Computed values

Calculations on SrAu$_{2}$Si$_{2}$ (space group P4/nmm, No. 129) with anisotropic Eliashberg theory in PBEsol yield a T$_{c}$ obtained by solving the anisotropic Eliashberg equations of 0.8 K. Calculations on LiRuAl$_{2}$ (space group Fm$\bar{3}$m, No. 225) with anisotropic Eliashberg theory in PBEsol yield a T$_{c}$ obtained by solving the anisotropic Eliashberg equations of 0.3 K. With anisotropic Eliashberg theory in PBEsol, we obtain for NaLi$_{2}$ (space group Fd$\bar{3}$m, No. 227) a T$_{c}$ obtained by solving the anisotropic Eliashberg equations of 0.0 K. Calculations on ordered Ta$_{0.5}$Nb$_{0.5}$C (space group R$\bar{3}$m, No. 166) with anisotropic Eliashberg theory in PBEsol yield a T$_{c}$ obtained by solving the anisotropic Eliashberg equations of 8.9 K. Calculations on LaThBe$_{4}$Si$_{4}$ (space group P4/mmm, No. 123) with anisotropic Eliashberg theory in PBEsol yield a T$_{c}$ obtained by solving the anisotropic Eliashberg equations of 3.2 K. With anisotropic Eliashberg theory in PBEsol, we obtain for LuSbTe (space group P4/nmm, No. 129) a T$_{c}$ obtained by solving the anisotropic Eliashberg equations of 0.0 K. With anisotropic Eliashberg theory in PBEsol, we obtain for cubic Laves phase Au$_{2}$Bi a T$_{c}$ obtained by solving the anisotropic Eliashberg equations of 0.4 K. When it is measured, the superconducting temperature is 1.7 K (roughly, by resistivity and heat capacity, on a single crystal). With anisotropic Eliashberg theory in PBEsol, we obtain for Y$_{3}$Ge$_{5}$ (space group P$\bar{6}$2m, No. 189) a T$_{c}$ obtained by solving the anisotropic Eliashberg equations of 2.4 K. Calculations on ThAu2Si2 (space group I4/mmm) with anisotropic Eliashberg theory in PBEsol yield a T$_{c}$ obtained by solving the anisotropic Eliashberg equations of 0.3 K. Calculations on alpha-ThSi2-type lanthanum disilicide with anisotropic Eliashberg theory in PBEsol yield a T$_{c}$ obtained by solving the anisotropic Eliashberg equations of 2.2 K. In experiments on it, the superconducting temperature is 2.3 K (tetragonal). With anisotropic Eliashberg theory in PBEsol, we obtain for Zr$_{2}$Cu (space group I4/mcm, No. 140) a T$_{c}$ obtained by solving the anisotropic Eliashberg equations of 14.8 K. When Zr2Cu (I4/mmm) is measured, the superconducting temperature is 1 K. With anisotropic Eliashberg theory in PBEsol, we obtain for Nb$_{2}$CN (space group P6$_{3}$/mmc, No. 194) a T$_{c}$ obtained by solving the anisotropic Eliashberg equations of 7.0 K. With anisotropic Eliashberg theory in PBEsol, we obtain for CaRh2Ge2 (space group I4/mmm) a T$_{c}$ obtained by solving the anisotropic Eliashberg equations of 0.0 K. With anisotropic Eliashberg theory in PBEsol, we obtain for antifluorite diiridium phosphide a T$_{c}$ obtained by solving the anisotropic Eliashberg equations of 0.0 K. Calculations on AgCu$_{2}$AsTe$_{4}$ (space group I$\bar{4}$2m, No. 121) with anisotropic Eliashberg theory in PBEsol yield a T$_{c}$ obtained by solving the anisotropic Eliashberg equations of 0.0 K. Calculations on C40 tantalum digermanide with anisotropic Eliashberg theory in PBEsol yield a T$_{c}$ obtained by solving the anisotropic Eliashberg equations of 1.8 K. Measurements on it find a superconducting temperature of 1.93 K (C40, bulk specimen). With anisotropic Eliashberg theory in PBEsol, we obtain for Th$_{2}$PoTe (space group P4/mmm, No. 123) a T$_{c}$ obtained by solving the anisotropic Eliashberg equations of 0.0 K. With anisotropic Eliashberg theory in PBEsol, we obtain for Li$_{2}$Ca (space group Fd$\bar{3}$m, No. 227) a T$_{c}$ obtained by solving the anisotropic Eliashberg equations of 0.0 K. Calculations on NbTcSb (space group F-43m) with anisotropic Eliashberg theory in PBEsol yield a T$_{c}$ obtained by solving the anisotropic Eliashberg equations of 13.6 K. Calculations on La$_{2}$Cu$_{2}$In (space group P4/mbm, No. 127) with anisotropic Eliashberg theory in PBEsol yield a T$_{c}$ obtained by solving the anisotropic Eliashberg equations of 1.5 K. With anisotropic Eliashberg theory in PBEsol, we obtain for Hf4Ti2C (space group R-3m) a T$_{c}$ obtained by solving the anisotropic Eliashberg equations of 0.1 K. With anisotropic Eliashberg theory in PBEsol, we obtain for Hf$_{2}$GeAs$_{3}$ (space group P$\bar{4}$m2, No. 115) a T$_{c}$ obtained by solving the anisotropic Eliashberg equations of 1.0 K. With anisotropic Eliashberg theory in PBEsol, we obtain for BaGaSi (space group P6$_{3}$/mmc, No. 194) a T$_{c}$ obtained by solving the anisotropic Eliashberg equations of 5.8 K. With anisotropic Eliashberg theory in PBEsol, we obtain for YCo2BeSi (space group P4/mmm) a T$_{c}$ obtained by solving the anisotropic Eliashberg equations of 0.0 K.